Calculated properties

Calculations on ZrIn3 (I4/mmm) with r2SCAN+rVV10 yield an average volume per atom of 22.0 Å³/atom.
With HSE06+D3, we obtain for ZrS2Cl2 (C2/m) an average volume per atom of 22.4 Å³/atom.
Calculations on Tb3CuSnS7 (terbium copper tin sulfide) (P6_3) with r2SCAN meta-GGA yield an average volume per atom of 21.5 Å³/atom.
Experiment gives RbBF4 (Pnma) a volume of 15.61 Å³/atom (diffraction). Calculations on RbBF4 (P4_2/nmc) with r2SCAN meta-GGA yield an average volume per atom of 15.7 Å³/atom.
With r2SCAN meta-GGA, we obtain for Mn3TlC (manganese thallium carbide) (Pm-3m) an average volume per atom of 14.4 Å³/atom.
With r2SCAN+rVV10, we obtain for AgGaTeS (I212121) an average volume per atom of 25.2 Å³/atom.
Experiment gives Ba2OTe (P4/nmm) a volume of 31.49 Å³/atom (200 K, diffraction). Calculations on Ba2OTe (P4/nmm) with r2SCAN+rVV10 yield an average volume per atom of 31.7 Å³/atom.
Calculations on ThTeF2 (Pmmn) with r2SCAN+D4 yield an average volume per atom of 19.4 Å³/atom.
As measured, LaN (Fm-3m) has a volume of 18.62 Å³/atom (diffraction). With HSE06 hybrid DFT, we obtain for LaN (lanthanum nitride) (R3m) an average volume per atom of 18.6 Å³/atom.
Calculations on Ca2NdMg4Ge4 (calcium neodymium magnesium germanide) (Immm) with r2SCAN meta-GGA yield an average volume per atom of 22.4 Å³/atom.
With r2SCAN meta-GGA, we obtain for NaLuO2 (sodium lutetium oxide) (C2/c) an average volume per atom of 12.9 Å³/atom.
As measured, KCu2Se2 (Fmmm) has a volume of 21.91 Å³/atom (diffraction). Calculations on KCu2Se2 (potassium copper selenide) (I4/mmm) (spin-unpolarized) with DFT (PBE) yield an average volume per atom of 22.1 Å³/atom.
With r2SCAN meta-GGA, we obtain for K2ZnGeO4 (I-4) an average volume per atom of 15.1 Å³/atom.
Calculations on CaNb3O3 (Pm-3m) with r2SCAN meta-GGA yield an average volume per atom of 12.5 Å³/atom.
Calculations on PdTl (Pm-3m) with r2SCAN+rVV10 yield an average volume per atom of 18.7 Å³/atom.
Experiment gives RbBe2F5 (P1) a volume of 14.31 Å³/atom (diffraction). With r2SCAN meta-GGA, we obtain for RbBe2F5 (rubidium beryllium fluoride) (P321) an average volume per atom of 14.4 Å³/atom.